Computed values

Crystal; Space group; Case; experimental value; Method; Remark; Result
TaNbO5; P21/m; (010) surface, 5.8 Å film; -; MACE-MPA-0 (machine-learned potential); -; γ_surf 0.58 J/m²
Ta6SnSb; Pm-3, cubic; -; -; PBE; -; "largest normal-mode wavenumber at the simulation cell's Brillouin-zone center 192.1 1/cm; energy relative to the composition-weighted average of Ta3Sb and Ta3Sn in their Pm-3n forms -4.700 meV/atom"
HfMoN2; P-6m2, hexagonal; -; -; PBEsol; -; average volume per atom 10.5 Å³/atom
Al2NP; P3m1, trigonal; (11-20) facet, 7.0 Å thick; -; PBE+D3; -; CBM depth below vacuum 3.79 eV
MgPb; Pmma, orthorhombic; (001) facet, 21.4 Å thick; -; PBE; -; D(E) averaged from about 0.2 eV below to about 0.2 eV above E_F 0.421 states/eV per atom
TaWS4; P-6m2; Cl substituting for S (next to 3 Ta), 1 in 16; -; optB86b-vdW; doubtful: it includes the strain energy of another functional's geometry; ΔE_sub -0.65 eV
HfZr2N3; I4/mmm; (001) surface, 20.6 Å film; -; WC; doubtful: it includes the strain energy of another functional's geometry; γ_surf 1.67 J/m²
ordered Hf0.5Ti0.5O2; Pc, monoclinic; neutral Vac_Hf, supercell of 24 atoms; -; PBEsol; -; "mean outward displacement of first-shell atoms from the defect site 0.201 Å; maximum host-atom displacement 0.816 Å"
TiZrNTe2; -; Sb_Zr in a sheet, on 1 of 7 sublattice sites; -; PBEsol; doubtful; electron work function 4.21 eV
Li2BaMgP2O8; P-3; -; -; HSE06@PBE; -; "calculated widest DOS gap near the Fermi level E_F 7.842 eV; calculated energy separation between the highest filled and lowest empty states 7.842 eV"
PbSnI6; R3, rhombohedral; -; -; LDA; -; CBM effective mass 0.88 m0
rhombohedral NaNbO3; R3c, rhombohedral; (11-20) facet, 10.8 Å thick; -; LDA; -; CBM depth below vacuum 4.26 eV
NiB; -; slab model of the (001) surface, roughly 9 Å in thickness, outermost B sites occupied by C; -; LDA; -; D(E) averaged from about 0.2 eV below to about 0.2 eV above E_F 0.516 states/eV per atom
hexagonal close-packed Lu; -; (11-20) facet, 10.4 Å thick; Lu (P63/mmc): work function = 3.3 eV (experimental value quoted from Michaelson's 1977 compilation); WC; -; electron work function 2.43 eV
Ge3Si; R3m; -; -; HSE06@PBE; -; calculated band gap E_g 0.78 eV
ilmenite-type ZnGeO3; R-3, rhombohedral; Ga_Zn, on 1 of 8 sublattice sites; -; PBE; -; "length of lattice vector a 5.071 Å; cell parameter along the c axis 14.08 Å; ⟨d⟩ from the doped site to its 3 NNs 1.979 Å; atomic volume change ΔΩ/Ω_0 1.083 %"
orthorhombic Bi2Se3; Pnma; sheet, 2 layers; Bi2Se3 (tetradymite-type layered, R-3m): optical gap = 0.63 eV (few layers, film, 3 layers, optical absorption); optB88-vdW; -; calculated band gap E_g 1.03 eV
AuSb2; Pa-3, cubic; neutral Vac_Sb, supercell of 24 atoms; -; PBE; -; "mean outward displacement of first-shell atoms from the defect site -0.100 Å; maximum host-atom displacement 0.451 Å"
ZnNi3O4; R-3m, rhombohedral; neutral Vac_O (next to 4 Ni and 2 Zn), supercell of 32 atoms; -; PBEsol; -; "calculated widest DOS gap near the Fermi level E_F 0.539 eV; calculated energy separation between the highest filled and lowest empty states 0.539 eV"
Li2PdGa; F-43m; -; -; LDA; doubtful: it includes the strain energy of another functional's geometry; ΔE_f -0.57 eV atom⁻¹
Mg3P2; P-3m1, trigonal; (11-20) facet, 12.4 Å thick; -; PBE0@PBE; -; valence band maximum below the vacuum level 5.05 eV
Pd2AgSn2; P3m1; (11-20) surface, 8.9 Å film; -; r2SCAN; doubtful: it includes the strain energy of another functional's geometry; γ_surf 0.89 J/m²
PbO; P4/nmm, tetragonal; -; volume = 19.83 Å³/atom (295 K, diffraction); r2SCAN+rVV10; -; average volume per atom 19.8 Å³/atom
LiInTa2N4; I-4m2; neutral Ta-on-Li antisite, 32-atom cell; -; PBEsol; -; "mean outward displacement of first-shell atoms from the defect site -0.021 Å; maximum host-atom displacement 0.143 Å"
Ca3Zn6As3Bi2P; P31m, trigonal; -; -; PBE; -; average volume per atom 23.3 Å³/atom
ordered In0.5GaAl0.5S3; R3, rhombohedral; neutral Vac_S (site 2 of 2), supercell of 30 atoms; -; LDA; -; "mean outward displacement of first-shell atoms from the defect site -0.051 Å; maximum host-atom displacement 1.016 Å"
ordered InGa0.5Al0.5O3; R3, rhombohedral; neutral Li_i, 40-atom cell, chemical potentials of the pure elements; -; MACE-MPA-0 (machine-learned potential); -; defect formation enthalpy ΔH_f -0.06 eV
Hf4Sn2SiGeO16; P-4m2; -; -; PBEsol; -; CBM effective mass 0.47 m0
Nb2Se3SBr4; Cm, monoclinic; -; -; PBE+D3(BJ); -; "m_h* (harmonic average over directions) 1.632 m0; isotropic shear modulus μ (Hill approximation) 16.09 GPa; isotropic Young's modulus in the Voigt–Reuss–Hill (VRH) scheme 40.21 GPa; largest normal-mode wavenumber at the simulation cell's Brillouin-zone center 457.8 1/cm; energy relative to the composition-weighted average of NbSe2Br2 and NbS2Br2 in their C2/m forms 4.448 meV/atom; Poisson's ratio (Voigt–Reuss–Hill average) 0.250"
GaH3; Fd-3m, cubic; -; -; PET-OMat-S (machine-learned potential); -; incompressibility 30 GPa
ordered CdSe0.8Te0.2; Cm, monoclinic; Ag_Cd (next to 4 Se), on 1 of 15 sublattice sites; -; PBEsol; -; ΔE_sub 1.60 eV
Ca2FeO3Cl; P4/nmm, tetragonal; two-dimensional structure, 2L; -; PBE+D3(BJ); -; electron work function 4.75 eV